Simulation summary

1. Fe2 O12 Pb3 Te2 (Cc): r2SCAN+U V/N 14 Å^3/atom
2. Cd1 Hg1 S1 Te1 (Pmc2_1): r2SCAN+rVV10 V/N 30 Å^3/atom
3. Mo1 S2 Se2 V1 (P-6m2): r2SCAN+rVV10 V/N 19 Å^3/atom
4. Ba1 Ca2 Mg1 O8 Si2 (P-3): r²SCAN V/N 12 Å^3/atom [measured: volume = 12.38 Å³/atom (diffraction)]
5. Co3 Fe3 Sn2 (Pmmm): r²SCAN V/N 13 Å^3/atom
6. Cu16InAl15Se24S8 (P1): HSEsol V/N 21 Å^3/atom
7. In3 O2 Ti9 (C2/m): r²SCAN V/N 16 Å^3/atom
8. La1 Sb3 Se6 (P2_1/m): HSE06 V/N 30 Å^3/atom
9. Cs12SrHg11Sb12Se36 (Cm): HSE06 V/N 35 Å^3/atom
10. Cr1 Ga2 (I4/mmm): r²SCAN V/N 16 Å^3/atom
11. As7 In24 O56 Sb1 (C2): r²SCAN V/N 11 Å^3/atom
12. fcc Co: r2SCAN+rVV10 V/N 11 Å^3/atom [measured: volume = 11.13 Å³/atom (291 K, diffraction)]
13. ScMo (Pmma): r²SCAN V/N 19 Å^3/atom
14. Ca1 O5 Te2 (P2_1/c): r²SCAN V/N 17 Å^3/atom [measured: volume = 16.87 Å³/atom (293 K, diffraction)]
15. Al15 As16 S48 Tl1 (Cm): optB86b-vdW V/N 22 Å^3/atom
16. Ga1 Ge3 Hf1 Sc1 (Amm2): r²SCAN V/N 18 Å^3/atom
17. Ru1 Ta4 (R-3m): r²SCAN V/N 17 Å^3/atom
18. Ca7 O38 Sr1 Ta12 (R3): r2SCANh V/N 14 Å^3/atom
19. Li2Pd3Pb3 (P63/mcm): r²SCAN V/N 20 Å^3/atom
20. Ge4 Sc3 (Cmcm): revTPSS V/N 19 Å^3/atom
21. W7Mo5 (Cmmm): r²SCAN V/N 16 Å^3/atom
22. Al1 N8 Ti7 (Fm-3m): r²SCAN V/N 9 Å^3/atom
23. Cu2 Sr1 Zn9 (I4_1/amd): r²SCAN V/N 15 Å^3/atom
24. orthorhombic SrZrO3 (Pnma): r2SCAN+rVV10 V/N 14 Å^3/atom [measured: volume = 13.79 Å³/atom (diffraction)]